First-principles data

GFN1-xTB (tight binding) run on GeSi5 in Imm2 finished: mean atomic volume = 22 Å³/atom
PBE+D3(BJ) run on rutile SnO2 in P42/mnm, -1.6% (001) biaxial strain finished: mean atomic volume = 12 Å³/atom; vs experimental value: unstrained SnO2 (P42/mnm): volume 11.92 Å³/atom (diffraction)
GGA-PBE run on ZnGeCl6 in R-3 finished: mean atomic volume = 23 Å³/atom
LDA run on GeSnS4 in I-4 (remark: doubtful: it relaxed to a cell whose proportions differ from the given one's by over 8%) finished: mean atomic volume = 24 Å³/atom
PET-OMat-S (machine-learned potential) run on ThCu2 in P6/mmm finished: mean atomic volume = 19 Å³/atom; vs experimental value: volume 19.29 Å³/atom (diffraction)
GGA-PBEsol run on rhombohedral GeSe finished: mean atomic volume = 22 Å³/atom; vs experimental value: GeSe (Pnma): volume 22.57 Å³/atom (diffraction)
PET-OMat-S (machine-learned potential) run on Ru2Si in Pnma finished: mean atomic volume = 13 Å³/atom
GGA-PBE run on Na3ScI6 in Fm-3m, under an applied pressure of 4.5 GPa finished: mean atomic volume = 35 Å³/atom
PET-OMAD-S (machine-learned potential) run on V5B2Si in I4/mcm, uniaxial strain ε = -1% along [110] finished: mean atomic volume = 11 Å³/atom; vs experimental value: unstrained V5B2Si (I4/mcm): volume 11.38 Å³/atom (diffraction)
LDA run on PbCd4S4Se in I-4m2 finished: mean atomic volume = 26 Å³/atom
GGA-PBE run on GeSi3O8 in P-4m2, under an applied pressure of 9 GPa finished: mean atomic volume = 17 Å³/atom
GGA-PBEsol run on R8 Ge finished: mean atomic volume = 21 Å³/atom; vs experimental value: Ge (Fd-3m): volume 22.64 Å³/atom (298 K, diffraction)
PET-MAD-S 1.6+D3(BJ) (machine-learned potential) run on columbite CaNb2O6, +0.75% (001) biaxial strain finished: mean atomic volume = 12 Å³/atom; vs experimental value: unstrained CaNb2O6 (Pbcn): volume 12.41 Å³/atom (diffraction)
PET-OMAD-S (machine-learned potential) run on CaAl2Ge2 in P-3m1, uniaxial strain ε = -0.8% along [0001] finished: mean atomic volume = 21 Å³/atom; vs experimental value: unstrained CaAl2Ge2 (P-3m1): volume 21.68 Å³/atom (293 K, diffraction)
PET-MAD-S 1.6 (machine-learned potential) run on GaAl3Sb4 in P-4m2, at 4 GPa finished: mean atomic volume = 27 Å³/atom
GFN1-xTB (tight binding) run on Sn2Si4CGe5 in Cm finished: mean atomic volume = 22 Å³/atom
bond-order (force field) run on Cd2SeTe in P3m1 finished: mean atomic volume = 31 Å³/atom
PET-MAD-S 1.6 (machine-learned potential) run on As2O3 in P-3m1 finished: mean atomic volume = 12 Å³/atom; vs experimental value: As2O3 (P21/c): volume 15.30 Å³/atom (diffraction)
GGA-PBEsol run on Nb6AsP5 in Imm2, uniaxial strain ε = +0.8% along [010] finished: mean atomic volume = 16 Å³/atom
vdW-DF-C09 run on ReO3-type WO3, uniaxial strain ε = -2% along [110] finished: mean atomic volume = 14 Å³/atom; vs experimental value: unstrained WO3 (P21/c): volume 13.22 Å³/atom (diffraction)
SevenNet-l3i5+D3(BJ) (machine-learned potential) run on OsSe2 in Pnnm finished: mean atomic volume = 18 Å³/atom; vs experimental value: OsSe2 (Pa-3): volume 17.52 Å³/atom (diffraction)
MEAM (force field) run on MgLi2 in Fd-3m, +1% (001) biaxial strain finished: mean atomic volume = 21 Å³/atom
GGA-PBE run on LaYRu4Sb4 in C2/m finished: mean atomic volume = 22 Å³/atom
r²SCAN+D3(BJ) run on Mo4Se3Te5 in Pm, at 4 GPa finished: mean atomic volume = 22 Å³/atom